First-principles data

Experimentally, SiO2 (P42/mnm) has a highest zone-centre phonon of 966.2 cm⁻¹ (Raman). Calculations on silicon dioxide (SiO2) in Pna2_1, orthorhombic with r²SCAN (remark: without LO-TO splitting) yield a top zone-centre optical mode of 1202 cm-1.
Calculations on strontium gallate (SrGa2O4) in P2_1/m, monoclinic with PBEsol (remark: doubtful) yield a harmonic mean of the directional hole effective masses of 1.542 mₑ.
With TM, we obtain for TaAgGe2 (tantalum silver germanide) in P4/nmm, tetragonal a V/N of 16.3 Å3/atom.
With PBEsol, we obtain for NaZnAs (sodium zinc arsenide) in P-6m2, hexagonal an E_form of -0.35 eV per atom.
Calculations on RbCsS in P4/nmm with r²SCAN yield a CBM effective mass of 0.37 mₑ.
With HSE06, we obtain for rhombohedral PbZrO3 in R3m a calculated minimum direct energy gap of 4.210 eV.
With PBEsol, we obtain for Na2YBiTe3Se in Pm (-1% biaxial strain in the (010) plane) a total (electronic + ionic) dielectric constant of 21.8.
Calculations on ScCo2Sn in Fm-3m with PBEsol yield a lowest zone-centre optic mode frequency (negative when imaginary) of 185.9 cm-1.